{"formula": "NbTiN2", "sg": "P4/mmm", "xc": "DFT-PBE", "average volume per atom [Å^3/atom]": 10.2}
{"formula": "InBAsBi", "sg": "R3m", "xc": "DFT-PBE", "electronic density of states near the Fermi level (within about 0.2 eV) [states/eV per atom]": 0.079}
{"formula": "GaCuSeTe", "sg": "P3m1", "xc": "PET-MAD-S 1.6 (machine-learned potential)", "heat of formation [eV per atom]": -0.40}
{"formula": "Mn2LiSe4", "sg": "Fd-3m", "xc": "DFT-HSE06", "calculated energy gap [eV]": 0.00}
{"formula": "rock-salt yttrium monosulfide", "case": "pressure: 1.5 GPa", "xc": "DFT-PBEsol", "electronic density of states near the Fermi level (within about 0.2 eV) [states/eV per atom]": 0.429, "mean magnitude of the group velocity on the Fermi surface [10⁵ m/s]": 9.154, "melting point [K]": 2743, "expt.": "YS (Fm-3m) at ambient pressure: melting point 2333 K (quoted from Samsonov's handbook)"}
{"formula": "Ni3VSi8", "sg": "Cmmm", "xc": "PET-OMat-S (machine-learned potential)", "remark": "without LO-TO splitting", "ω_max(Γ) [cm⁻¹]": 415}
{"formula": "Ga2Cd3Pt3", "sg": "Pmm2", "xc": "LAK", "remark": "doubtful: it includes the strain energy of another functional's geometry", "heat of formation [eV per atom]": -0.16}
{"formula": "Sb2SeTe2", "case": "two-dimensional structure, ε_biax = +2.4% in plane", "xc": "PET-MAD-S 1.6 (machine-learned potential)", "softest optical mode frequency at q = 0 (negative if unstable) [cm⁻¹]": 39.87}
{"formula": "lead chloride", "sg": "Cmce", "case": "lattice fixed to that of PbBr2", "xc": "PBE0@PBE", "calculated lowest direct bandgap [eV]": 5.151, "expt.": "PbCl2 (Pnma): band gap 4.86 eV (probably a direct gap, at an unstated temperature, from optical spectra, on microcrystals embedded in NaCl)"}
{"formula": "BaSrF4", "sg": "P4/mmm", "xc": "WC", "remark": "doubtful", "direction-averaged hole mass m_h (harmonic mean) [mₑ]": 2.886}
{"formula": "Pb2Mg2Se3Te", "sg": "P3m1", "xc": "PET-MAD-S 1.6 (machine-learned potential)", "remark": "without LO-TO splitting", "ω_max(Γ) [cm⁻¹]": 287}
{"formula": "PbSr3F8", "sg": "Pm-3m", "xc": "DFT-PBE", "direction-averaged hole mass m_h (harmonic mean) [mₑ]": 2.632, "Hill-averaged shear modulus G_H [GPa]": 29.11, "E_VRH [GPa]": 76.12, "stiffness matrix element C11 [GPa]": 112.2, "stiffness matrix element C12 [GPa]": 42.72}
{"formula": "InGa2AlSe4", "sg": "P3m1", "xc": "PBE+D3(BJ)", "lattice parameter a [Å]": 3.822, "cell parameter along the c axis [Å]": 32.47, "ρ [g cm⁻³]": 4.828, "mean nearest-neighbour distance [Å]": 2.516}
{"formula": "HfBaGe", "sg": "P4/nmm", "xc": "MACE-MPA-0 (machine-learned potential)", "average volume per atom [Å^3/atom]": 34.9}
{"formula": "SnMg2GeO6", "sg": "R3", "case": "[1-100]–[0001] shear strain: +2.25%", "xc": "HSE06@PBE", "calculated energy gap [eV]": 5.16}
{"formula": "CuAlO2", "sg": "Pna21", "case": "+2% biaxial strain in the (010) plane", "xc": "DFT-PBEsol", "conduction-band effective mass [mₑ]": 0.69}
{"formula": "MgCdF4", "sg": "Cmmm", "xc": "GW (G0W0 from PBE)", "calculated energy gap [eV]": 7.60}
{"formula": "Co3Fe5", "sg": "Im-3m", "case": "biaxially strained by +0.8% in the (001) plane", "xc": "DFT-PBEsol", "electronic density of states near the Fermi level (within about 0.2 eV) [states/eV per atom]": 0.485, "spin polarization ratio near the Fermi energy [%]": -34.28, "maximum local spin moment [μB]": 2.659, "strain-induced change in total energy [meV atom⁻¹]": 1.245, "⟨σ_∥⟩ (tension positive) [GPa]": 2.494}
{"formula": "Al2PAs", "sg": "P3m1", "xc": "GFN1-xTB (tight binding)", "remark": "without LO-TO splitting", "ω_max(Γ) [cm⁻¹]": 418}
{"formula": "In3B5C", "sg": "Amm2", "xc": "RPBE", "electronic density of states near the Fermi level (within about 0.2 eV) [states/eV per atom]": 0.239}
{"formula": "SiGe", "sg": "P63/mmc", "xc": "DFT-PBEsol", "stiffness matrix element C33 [GPa]": 178.5, "stiffness matrix element C44 [GPa]": 47.35}
{"formula": "PrAu2Al2", "sg": "P4/nmm", "case": "+0.75% biaxial strain in the (110) plane", "xc": "DFT-PBEsol", "lattice parameter a [Å]": 4.364, "cell parameter along the c axis [Å]": 10.46, "ρ [g cm⁻³]": 9.822, "mean nearest-neighbour distance [Å]": 2.686, "shortest Au–neighbor distance in the first coordination shell [Å]": 2.489, "first-shell Au bond distance (max.) [Å]": 2.576}
{"formula": "HfSi4C4Sn", "sg": "R3m", "xc": "PET-MAD-S 1.6 (machine-learned potential)", "remark": "doubtful: it includes the strain energy of another functional's geometry", "heat of formation [eV per atom]": -0.06}
{"formula": "AuCsSe", "sg": "Cmcm", "case": "(001) biaxial strain, ε_∥ = +2.25%, ε_⊥ = 0", "xc": "MACE-MPA-0 (machine-learned potential)", "remark": "without LO-TO splitting", "ω_max(Γ) [cm⁻¹]": 223}
{"formula": "SnGeSi2O8", "sg": "C2", "case": "biaxially strained by -1.5% in the (001) plane", "xc": "DFT-r2SCAN", "strain-induced change in total energy [meV atom⁻¹]": 0.847, "⟨σ_∥⟩ (tension positive) [GPa]": -0.606}
{"formula": "monoclinic sodium hydroxide", "xc": "GW (G0W0 from PBE)", "calculated energy gap [eV]": 5.93}
{"formula": "AlGa2PSb2", "sg": "P3m1", "case": "biaxially strained by +2.25% in the (0001) plane", "xc": "PBEsol+SOC", "calculated energy gap [eV]": 0.00}
{"formula": "Ga10Mn2HfSr", "sg": "Pmmm", "xc": "MACE-MPA-0 (machine-learned potential)", "average volume per atom [Å^3/atom]": 18.3}
{"formula": "Ca3Zn6As3BiP2", "sg": "P31m", "case": "-1.6% uniaxial strain parallel to [11-20]", "xc": "DFT-PBE", "mean strain normal to the load axis [%]": 0.388}
{"formula": "B2NP", "sg": "P3m1", "case": "+1% uniaxial strain parallel to [0001]", "xc": "GFN1-xTB (tight binding)", "average volume per atom [Å^3/atom]": 9.0}
{"formula": "Si3GeGa2", "sg": "F222", "case": "lattice fixed to that of Si3GeTa2", "xc": "DFT-PBE", "electronic density of states near the Fermi level (within about 0.2 eV) [states/eV per atom]": 0.446}
{"formula": "AgAu", "sg": "P-6m2", "xc": "DFT-PBE", "ρ [g cm⁻³]": 14.03, "mean nearest-neighbour distance [Å]": 2.942, "lattice parameter a [Å]": 2.945, "cell parameter along the c axis [Å]": 4.802, "minimum nearest-neighbour distance for Au [Å]": 2.942}